r²SCAN run on Ni2ZrSi2 [I4/mmm, No. 139], +1% (100) biaxial strain finished: volume = 14 Å³/atom [experimental value: unstrained Ni2ZrSi2 (I4/mmm): volume = 13.61 Å³/atom (diffraction)]
r²SCAN run on ScLiSeTe [R3m, No. 160] finished: electron effective mass = 1.53 m_e
PBEsol run on hexagonal GaP, under 2 GPa pressure finished: volume = 20 Å³/atom [experimental value: GaP (F-43m) at ambient pressure: volume = 20.24 Å³/atom (diffraction)]
PBEsol+SOC run on CrCsTe2 [R3m, No. 160], +1% (0001) biaxial strain finished: largest spin moment on one atom = 3.101 μB, largest orbital moment on one atom, in size = 0.034 μB